- Sc2InN3 [I4/mmm], +1.5% biaxial strain in the (001) plane: r2SCAN average volume per atom 12 Å³ per atom
- Ba$_{4}$Tl$_{3}$InSb$_{4}$ [Cm]: optPBE-vdW average volume per atom 40 Å³ per atom
- CH5NO2 [Pc], at 4 GPa: r2SCAN+D3(BJ)-ATM average volume per atom 7 Å³ per atom
- CdS [Pmmn]: r2SCAN average volume per atom 28 Å³ per atom; vs experimental value: CdS (F-43m): volume = 24.81 Å³/atom (diffraction)
- Ti$_{3}$Fe$_{2}$Zn [P4/mmm]: r2SCAN+rVV10 average volume per atom 13 Å³ per atom
- TiTa2Mo [Fm-3m]: PET-OMat-S (machine-learned potential) average volume per atom 17 Å³ per atom
- In2Al3AsBi4 [R3m]: LDA average volume per atom 31 Å³ per atom
- rock-salt TiC [Fm-3m]: r2SCAN-L average volume per atom 10 Å³ per atom; vs experimental value: volume = 10.13 Å³/atom (diffraction)
- AgAu4Sn [F-43m]: PBEsol average volume per atom 19 Å³ per atom
- TaMo$_{4}$ [I4/mmm]: HSE06 average volume per atom 16 Å³ per atom
- NbMoSSe$_{3}$ [P3m1]: HSE06+D3(BJ) average volume per atom 19 Å³ per atom
- Ni5GeSi [P4/mmm]: HSE06 average volume per atom 11 Å³ per atom
- ordered Sn$_{0.25}$Ge$_{0.375}$Si$_{0.375}$ [Pm]: HSE06 average volume per atom 24 Å³ per atom
- Ca$_{2}$BiSb$_{2}$ [Immm], -2.4% biaxial strain parallel to (100): PET-MAD-S 1.6 (machine-learned potential) average volume per atom 30 Å³ per atom
- palmierite-type Ba$_{3}$Nb$_{2}$O$_{8}$ [R$\bar{3}$m], -3% biaxial strain parallel to (10$\bar{1}$0): PBEsol average volume per atom 17 Å³ per atom; vs experimental value: unstrained Ba3Nb2O8 (R-3m): volume = 17.29 Å³/atom (diffraction)
- LiBSe2 [I-42d]: r2SCAN+D3(BJ) average volume per atom 17 Å³ per atom
- Tb$_{2}$O$_{2}$S [P$\bar{3}$m1]: HSE06 average volume per atom 17 Å³ per atom
- Na$_{2}$HgSiS$_{2}$Se$_{2}$ [Fmm2]: LDA average volume per atom 25 Å³ per atom
- Au$_{2}$GeSb [R3m]: r2SCAN average volume per atom 22 Å³ per atom
- ordered AlP$_{0.75}$As$_{0.25}$ [R$\bar{3}$m]: r2SCAN average volume per atom 17 Å³ per atom
- ordered Mg$_{0.5}$Zn$_{0.5}$S [I$\bar{4}$2d], at 1 GPa: r2SCAN average volume per atom 21 Å³ per atom
- B$_{5}$PAsSb$_{3}$ [R3m], +1.5% biaxial strain parallel to (10$\bar{1}$0): r2SCAN average volume per atom 16 Å³ per atom
- Y3CuSnSe7 [P6_3]: r2SCAN average volume per atom 24 Å³ per atom
- RuAl2 [Cmcm]: r2SCAN average volume per atom 14 Å³ per atom